{"compound": "InGa₂P₂Sb", "space_group": "Imm2, #44", "method": "r²SCAN", "remark": "without LO-TO splitting", "top zone-centre optical mode [cm-1]": 336}
{"compound": "Be₂C₃", "space_group": "Pnnm, #58", "system": "+3.6% [010] uniaxial strain, lateral dimensions fixed", "method": "GGA-PBEsol", "remark": "without LO-TO splitting", "top zone-centre optical mode [cm-1]": 1831}
{"compound": "4H-silicon carbide", "system": "under an applied pressure of 15 GPa", "measured": "SiC (3-layer polytype, F-43m) at ambient pressure: highest zone-centre phonon 795 cm⁻¹ (Raman)", "method": "r²SCAN", "remark": "without LO-TO splitting", "top zone-centre optical mode [cm-1]": 988}
{"compound": "TaN₂F₄", "space_group": "P-1, #2", "system": "uniaxially strained by +3% along [001]", "method": "rVV10", "remark": "without LO-TO splitting", "top zone-centre optical mode [cm-1]": 2319}
{"compound": "TaPt₃", "space_group": "Pm-3m, #221", "method": "DFT-LDA", "remark": "without LO-TO splitting", "top zone-centre optical mode [cm-1]": 164}
{"compound": "Sr₂Li₂MgO₂Se₂", "space_group": "I4/mmm, #139", "method": "GGA-PBEsol", "remark": "without LO-TO splitting", "top zone-centre optical mode [cm-1]": 538}
{"compound": "Ba4AsSe2Cl", "space_group": "P2/m", "method": "DFT-LDA", "remark": "without LO-TO splitting", "top zone-centre optical mode [cm-1]": 153}
{"compound": "TiAuZn₂", "space_group": "P4/mmm, #123", "method": "BLYP", "remark": "without LO-TO splitting", "top zone-centre optical mode [cm-1]": 224}
{"compound": "MgIrGa", "space_group": "I4mm, #107", "system": "+2% biaxial strain parallel to (001), zero out-of-plane strain", "method": "r²SCAN", "remark": "without LO-TO splitting", "top zone-centre optical mode [cm-1]": 308}
{"compound": "Cd2Al", "space_group": "Cmmm", "method": "HISS", "remark": "without LO-TO splitting", "top zone-centre optical mode [cm-1]": 195}
{"compound": "Mg₂STe", "space_group": "R3m, #160", "method": "r²SCAN", "remark": "without LO-TO splitting", "top zone-centre optical mode [cm-1]": 373}
{"compound": "TaPt", "space_group": "Cmcm", "system": "-1.5% biaxial strain in the (010) plane", "method": "PET-OMAD-S (machine-learned potential)", "remark": "without LO-TO splitting", "top zone-centre optical mode [cm-1]": 205}